{"compound": "ScAlO3", "space_group": "R32", "method": "PBE", "remark": "doubtful", "mean electron mass [electron masses]": 1.94}
{"compound": "WMo2Si6", "space_group": "C222", "system": "-2.4% uniaxial strain along [001]", "method": "PBE0", "calculated smallest direct gap [eV]": 1.623}
{"compound": "RbNaHI", "space_group": "P4mm", "system": "+1% uniaxial strain along [001]", "method": "SevenNet-0 (machine-learned potential)", "energy relative to the unstrained cell [meV/atom]": 0.202, "uniaxial stress, positive in tension [GPa]": 0.179}
{"compound": "LiLu4AlS8", "space_group": "F-43m", "method": "PBE", "remark": "doubtful: it includes the strain energy of another functional's geometry", "energy of formation [eV per atom]": -1.79}
{"compound": "ZrTi2N3", "space_group": "P-3m1", "system": "+3% biaxial strain in the (10-10) plane", "method": "PW91", "density of states within about 0.2 eV of the Fermi level [states/eV per atom]": 0.399}
{"compound": "SnSiO4", "space_group": "C2", "system": "-2.4% biaxial strain in the (010) plane", "method": "HSE06@PBE", "calculated smallest direct gap [eV]": 4.205}
{"compound": "B4N3P", "space_group": "P-6m2", "method": "PET-MAD-S 1.6+D3(BJ) (machine-learned potential)", "remark": "without LO-TO splitting", "top optical phonon [cm⁻¹]": 1695}
{"compound": "ZrWN2", "space_group": "Imm2", "method": "LAK", "calculated band gap [eV]": 0.00}
{"compound": "MnP-type NiGe", "system": "+2.25% shear strain between [001] and [010]", "method": "PBE", "mean distance to the nearest neighbour [Å]": 2.356, "shortest distance from Ni to its first shell of neighbours [Å]": 2.356, "longest distance from Ni to its first shell of neighbours [Å]": 2.866}
{"compound": "TiPN3", "space_group": "Amm2", "method": "PBEsol", "shear modulus (Hill average) [GPa]": 58.66, "Young's modulus (Hill average) [GPa]": 159.1, "Poisson's ratio (Hill average)": 0.356, "longitudinal speed of sound in a polycrystal [km/s]": 9.124, "transverse speed of sound in a polycrystal [km/s]": 4.314}
{"compound": "HgSnSe2", "space_group": "R-3m", "method": "LDA (VWN)", "density of states within about 0.2 eV of the Fermi level [states/eV per atom]": 0.410, "mean Fermi velocity [10⁵ m/s]": 6.552}
{"compound": "Rh2InGe3", "space_group": "Fmm2", "method": "PBE", "density [g/cm³]": 8.687, "mean distance to the nearest neighbour [Å]": 2.658, "lattice constant a [Å]": 5.552, "lattice constant b [Å]": 8.810, "lattice constant c [Å]": 8.418, "mean distance from the In site to its 15 nearest neighbours [Å]": 3.096}
{"compound": "NbS2", "system": "two-dimensional (2D) nanosheet, on the lattice of VS2", "method": "PBE", "mean distance to the nearest neighbour [Å]": 2.447, "height between the outermost atoms [Å]": 3.229, "mean distance from the Nb site to its 6 nearest neighbours [Å]": 2.447}
{"compound": "Ca2SbTaO6", "space_group": "I4/m", "method": "PBE", "energy of formation [eV per atom]": -2.43}
{"compound": "Si2C3", "space_group": "R3m", "system": "at 6 GPa", "method": "PET-MAD-S 1.6 (machine-learned potential)", "volume [Å³ per atom]": 9.2}
{"compound": "Si5Ge7", "space_group": "C2", "method": "r²SCAN", "mean electron mass [electron masses]": 0.18}
{"compound": "KLaTi2O6", "space_group": "Pmm2", "system": "+3.6% shear strain between [001] and [010]", "method": "PBEsol", "mean electron mass [electron masses]": 0.60}
{"compound": "α-Sn", "experimental value": "bulk modulus 43 GPa (diamond cubic (alpha))", "method": "PBE", "bulk modulus [GPa]": 37}
{"compound": "TaSiC2", "space_group": "P3m1", "system": "P3m1 order with 38% unlike pairs", "method": "r²SCAN", "remark": "doubtful: the average over energy may be far from the value at the Fermi level itself, and can even change the other way", "density of states within about 0.4 eV of the Fermi level [states/eV per atom]": 0.284}
{"compound": "Ir8GeSi7", "space_group": "Cm", "method": "PBEsol", "calculated band gap [eV]": 0.00}
{"compound": "MgCd2ZnSe4", "space_group": "Amm2", "system": "-2.4% uniaxial strain along [100]", "method": "PBE+D3(BJ)", "calculated smallest direct gap [eV]": 1.010}
{"compound": "TiBr4", "space_group": "C2/c", "method": "PBE", "hole mass (harmonic mean over directions) [m_e]": 0.959}
{"compound": "HfZrNb2O8", "space_group": "Pmm2", "system": "+2.25% biaxial strain in the (001) plane", "method": "PBE", "remark": "doubtful: the average over energy may be far from the value at the Fermi level itself, and can even change the other way", "density of states within about 0.4 eV of the Fermi level [states/eV per atom]": 0.502}
{"compound": "NbVO4", "space_group": "P2/m", "method": "PBE", "remark": "not the ground state", "mean distance from the Nb site to its 6 nearest neighbours [Å]": 2.010}
{"compound": "Nb2TiVS8", "space_group": "Cm", "method": "PBEsol", "density of states within about 0.4 eV of the Fermi level [states/eV per atom]": 0.468, "spin polarisation near the Fermi level [%]": 14.88, "largest spin moment on one atom [μB]": 0.669}
{"compound": "NaLi3H8N4", "space_group": "C2", "method": "PBE", "mean electron mass [electron masses]": 0.53}
{"compound": "Al2Zr2O7", "space_group": "C2/m", "method": "r²SCAN", "shortest distance from Al to its first shell of neighbours [Å]": 1.721, "longest distance from Al to its first shell of neighbours [Å]": 1.829}
{"compound": "Pt2IrIn", "space_group": "P4/mmm", "method": "MACE-MPA-0 (machine-learned potential)", "elastic constant C44 [GPa]": 96.08, "Poisson's ratio (Hill average)": 0.346, "longitudinal speed of sound in a polycrystal [km/s]": 4.116, "transverse speed of sound in a polycrystal [km/s]": 1.996, "elastic Debye temperature [K]": 263.7}
{"compound": "Mg2Hg3STe4", "space_group": "Cm", "method": "PBE", "mean distance from the Hg site to its 4 nearest neighbours [Å]": 2.826}
{"compound": "ZrPtS4", "space_group": "P2/m", "system": "+1% uniaxial strain along [010]", "method": "PBE+D3(BJ)", "lattice constant a [Å]": 5.606, "lattice constant b [Å]": 3.645, "lattice constant c [Å]": 5.811, "density [g/cm³]": 5.806, "mean distance to the nearest neighbour [Å]": 2.451, "shortest distance from S to its first shell of neighbours [Å]": 2.425}
{"compound": "half-Heusler ScPtSb", "space_group": "F-43m", "method": "PBEsol", "bulk modulus [GPa]": 125}
{"compound": "Co2ZnO3", "space_group": "C2/m", "system": "spins alternating (010) planes", "method": "PBE", "density [g/cm³]": 6.504, "mean distance to the nearest neighbour [Å]": 2.083}